DFT results

Within N12, Nb5W4Co [P4/mmm, no. 123] (remark: not the ground state; doubtful) is found to have a D(E) averaged from about 0.2 eV below to about 0.2 eV above EF of 0.808 states/eV per atom.
Within r2SCAN+D3(BJ), HfTiS2Se2 [P-3m1] (+0.5% biaxial strain in the (0001) plane) is found to have a D(E) averaged from about 0.2 eV below to about 0.2 eV above EF of 0.199 states/eV per atom, a strain energy of 0.404 meV/atom and an average in-plane stress (tensile positive) of 0.763 GPa.
Within optB88-vdW, TiAgGa [P6_3/mmc, no. 194] ((0001) in-plane biaxial strain of +1%) is found to have a D(E) averaged from about 0.2 eV below to about 0.2 eV above EF of 0.919 states/eV per atom.
Within vdW-DF-cx, Zn2InSb2 [I4/mmm, no. 139] ((110) in-plane biaxial strain of -2.4%) is found to have a D(E) averaged from about 0.2 eV below to about 0.2 eV above EF of 0.367 states/eV per atom, a strain energy of 4.055 meV/atom and an average in-plane stress (tensile positive) of -1.252 GPa.
layered perovskite distrontium ruthenate (10 GPa) was studied in MS2, where its D(E) averaged from about 0.2 eV below to about 0.2 eV above EF equals 0.459 states/eV per atom.
Within HSE06, MgGa3 [Pm-3m, no. 221] is found to have a D(E) averaged from about 0.2 eV below to about 0.2 eV above EF of 0.308 states/eV per atom.
Within BLYP+SOC, MnCo3 [P6_3/mmc, no. 194] (remark: doubtful) is found to have a D(E) averaged from about 0.2 eV below to about 0.2 eV above EF of 1.369 states/eV per atom, a largest local magnetic moment (spin contribution) of 1.761 μB and a maximum absolute local orbital moment of 0.025 μB. Experiment gives Co0.75Mn0.25 (alloy, Fm-3m) an ordered moment of 0.6 μB (for Co, average moment).
Within r2SCAN+rVV10, MgY2Ni4Ge3 [P-4m2, no. 115] is found to have a D(E) averaged from about 0.2 eV below to about 0.2 eV above EF of 0.596 states/eV per atom.
Within r2SCAN, Ta5WRu4 [P4/mmm, no. 123] is found to have a D(E) averaged from about 0.2 eV below to about 0.2 eV above EF of 0.953 states/eV per atom.
Within WC, Sb6TeSe3 [Pm] (+2.4% biaxial strain in the (100) plane) is found to have a D(E) averaged from about 0.2 eV below to about 0.2 eV above EF of 0.414 states/eV per atom.
Au2NiSn [P4/mmm, no. 123] was studied in GAM, where its D(E) averaged from about 0.2 eV below to about 0.2 eV above EF equals 0.618 states/eV per atom, its average Fermi velocity equals 5.573 10⁵ m/s, its arithmetic mean of the Voigt and Reuss shear moduli equals 36.96 GPa, its VRH Young's modulus equals 99.02 GPa, its elastic stiffness coefficient c11 equals 127.9 GPa and its elastic stiffness coefficient c12 equals 104.0 GPa.
MgNi4Ga3 [R-3m, no. 166] was studied in PBEsol, where its D(E) averaged from about 0.2 eV below to about 0.2 eV above EF equals 0.444 states/eV per atom.
Within PBEsol, Ca2MgPt4Ge3 [P-4m2, no. 115] is found to have a D(E) averaged from about 0.2 eV below to about 0.2 eV above EF of 0.584 states/eV per atom, an elastic stiffness coefficient c11 of 119.3 GPa, an elastic stiffness coefficient c12 of 80.34 GPa, an elastic stiffness coefficient c13 of 113.8 GPa, an elastic stiffness coefficient c33 of 170.1 GPa and an elastic stiffness coefficient c44 of 37.83 GPa.
ThCu2Sb2 [P-3m1, no. 164] ((0001) in-plane biaxial strain of +2.25%) was studied in OFR2, where its D(E) averaged from about 0.2 eV below to about 0.2 eV above EF equals 0.102 states/eV per atom, its strain energy equals 14.00 meV/atom and its average in-plane stress (tensile positive) equals 3.947 GPa.
Within r2SCAN, Pd7Cu [Fm-3m] is found to have a D(E) averaged from about 0.2 eV below to about 0.2 eV above EF of 1.564 states/eV per atom, an arithmetic mean of the Voigt and Reuss shear moduli of 47.24 GPa, a VRH Young's modulus of 130.4 GPa, an elastic stiffness coefficient c11 of 218.2 GPa, an elastic stiffness coefficient c12 of 163.4 GPa and an elastic stiffness coefficient c44 of 68.00 GPa.
Within vdW-DF-cx, TiMoSe2Te2 [P3m1] (+0.8% biaxial strain in the (0001) plane) (remark: doubtful: the average over energy may be far from the value at the Fermi level itself, and can even change the other way) is found to have a D(E) averaged from about 0.2 eV below to about 0.2 eV above EF of 0.320 states/eV per atom.
Within LAK, CoCuAl2 [I4/mmm, no. 139] (uniaxially strained by +1% along [110]) is found to have a D(E) averaged from about 0.2 eV below to about 0.2 eV above EF of 0.474 states/eV per atom.
Within SG4, Rh4CuAl3 [R-3m, no. 166] (+1% [1-100] uniaxial strain, lateral dimensions fixed) is found to have a D(E) averaged from about 0.2 eV below to about 0.2 eV above EF of 0.378 states/eV per atom.
FeAlSe3 [Cmc2_1, no. 36] was studied in r2SCAN, where its D(E) averaged from about 0.2 eV below to about 0.2 eV above EF equals 0.124 states/eV per atom, its spin polarisation near the Fermi level equals 27.13 % and its largest local magnetic moment (spin contribution) equals 0.837 μB.
Within MS0, LaCrRh6 [P4/mmm, no. 123] is found to have a D(E) averaged from about 0.2 eV below to about 0.2 eV above EF of 0.785 states/eV per atom.
Sc3NiZn2 [P-3m1] was studied in MS-B86bl, where its D(E) averaged from about 0.2 eV below to about 0.2 eV above EF equals 0.668 states/eV per atom.
Rh4Fe [R-3m, no. 166] was studied in r2SCAN, where its D(E) averaged from about 0.2 eV below to about 0.2 eV above EF equals 1.180 states/eV per atom, its spin polarisation near the Fermi level equals -13.04 % and its largest local magnetic moment (spin contribution) equals 3.049 μB.
BaCd3O4 [Cmmm] was studied in vdW-DF2, where its D(E) averaged from about 0.2 eV below to about 0.2 eV above EF equals 0.192 states/eV per atom.
Fe3Co4Pt3 [P3m1] was studied in PBEsol, where its D(E) averaged from about 0.2 eV below to about 0.2 eV above EF equals 1.004 states/eV per atom, its spin polarisation near the Fermi level equals -62.50 % and its largest local magnetic moment (spin contribution) equals 2.744 μB.
HfV2SSe5 [P3m1] (on the lattice of HfZr2SSe5) was studied in LDA, where its D(E) averaged from about 0.2 eV below to about 0.2 eV above EF equals 0.755 states/eV per atom, its spin polarisation near the Fermi level equals 83.22 % and its largest local magnetic moment (spin contribution) equals 1.216 μB.
Hf5Au [C2/m, no. 12] was studied in SG4, where its D(E) averaged from about 0.2 eV below to about 0.2 eV above EF equals 1.208 states/eV per atom.
Ag2In5 [C2/m, no. 12] (cell parameters taken from Cu2In5) was studied in HSE06, where its D(E) averaged from about 0.2 eV below to about 0.2 eV above EF equals 0.332 states/eV per atom.
Ta3Mo4 [I4/mmm, no. 139] (cell parameters taken from Ta3V4) was studied in r2SCAN, where its D(E) averaged from about 0.2 eV below to about 0.2 eV above EF equals 0.487 states/eV per atom.
SrSnS3 [Pm-3m, no. 221] was studied in LAK, where its D(E) averaged from about 0.2 eV below to about 0.2 eV above EF equals 0.377 states/eV per atom.
Co4AgPd [P4/mmm, no. 123] was studied in optB88-vdW, where its D(E) averaged from about 0.2 eV below to about 0.2 eV above EF equals 0.947 states/eV per atom, its spin polarisation near the Fermi level equals -64.99 % and its largest local magnetic moment (spin contribution) equals 1.704 μB.
Within PBEsol+SOC, RuPtAgAl [F-43m, no. 216] is found to have a D(E) averaged from about 0.2 eV below to about 0.2 eV above EF of 1.205 states/eV per atom, a largest local magnetic moment (spin contribution) of 0.394 μB and a maximum absolute local orbital moment of 0.066 μB.
Within rVV10, VSnSe2Te2 [P2/m, no. 10] (remark: not the ground state) is found to have a D(E) averaged from about 0.2 eV below to about 0.2 eV above EF of 0.754 states/eV per atom, a spin polarisation near the Fermi level of 33.90 %, an arithmetic mean of the Voigt and Reuss shear moduli of 11.59 GPa, a VRH Young's modulus of 31.38 GPa, a largest local magnetic moment (spin contribution) of 1.080 μB and a Poisson's ratio (Hill) of 0.354.